Simulation summary

PET-MAD-S 1.6 (machine-learned potential) gives luzonite AlGa3As4 (P-43m) a volume of 22.8 Å³/atom.
PET-MAD-S 1.6+D3(BJ) (machine-learned potential) predicts that cubic cadmium sulfide (#216) has a volume of 25.0 Å³/atom. When CdS (F-43m) is measured, the volume is 24.81 Å³/atom (diffraction).
GGA-PBE gives TiGe2O6 (#21) a volume of 18.1 Å³/atom.
TPSS gives PbSiGe2 (P-4m2) a volume of 26.8 Å³/atom.
revPBE+D3(BJ) predicts that Ba2CaPbO (#123) has a volume of 30.2 Å³/atom.
SevenNet-0+D3(BJ) (machine-learned potential) gives SiC (R3m) a volume of 10.4 Å³/atom. When SiC (P3m1) is measured, the volume is 10.34 Å³/atom (diffraction).
GGA-PBEsol gives Ti2CoAl3 (#99) a volume of 14.5 Å³/atom.
LDA gives NbWMoReS8 (#25) a volume of 16.9 Å³/atom.
r2SCAN+D3(BJ)-ATM gives K4CdP2 (#166) a volume of 35.3 Å³/atom.
MACE-MPA-0 (machine-learned potential) gives ordered PbSe0.5Te0.5 (#166) a volume of 32.8 Å³/atom.
PET-OMAD-S+D3(BJ) (machine-learned potential) predicts that Hg3S2Te (#156) has a volume of 27.2 Å³/atom.
r2SCAN+rVV10 gives Zn2ScInAl2O8 (#12) a volume of 10.8 Å³/atom.
GGA-PBEsol gives rocksalt indium monoselenide a volume of 24.4 Å³/atom.
GGA-PBEsol gives ferroelectric orthorhombic zirconia a volume of 11.2 Å³/atom. When it is measured, the volume is 11.28 Å³/atom (diffraction).
LDA+U gives Sn2ZrTiO6 (P4mm) a volume of 13.1 Å³/atom.
PET-MAD-S 1.6 (machine-learned potential) predicts that ZrHf5C3N3 (Cm) has a volume of 12.2 Å³/atom.
GGA-PBEsol gives Tl2TiF6 (P-3m1) a volume of 16.0 Å³/atom.
SevenNet-l3i5 (machine-learned potential) predicts that Pd2Pt4Ge3 (#38) has a volume of 15.8 Å³/atom.
PET-OMat-S (machine-learned potential) predicts that MgPt2Al (#4) has a volume of 15.5 Å³/atom.
MACE-MPA-0+D3(BJ) (machine-learned potential) predicts that ordered Ga0.5Al0.5P (#31) has a volume of 20.2 Å³/atom.
PBEsol+D3(BJ) predicts that CaH2O2 (P-3m1) has a volume of 10.1 Å³/atom. In the lab, it shows a volume of 10.84 Å³/atom (83 K, diffraction).
GGA-PBEsol gives tungsten carbide (#63) a volume of 11.0 Å³/atom. Experimentally, WC (P-6m2) has a volume of 10.32 Å³/atom (diffraction).
SevenNet-0 (machine-learned potential) gives iron palladium (#194) a volume of 14.0 Å³/atom.
GGA-PBE gives RhPt (#166) a volume of 14.8 Å³/atom.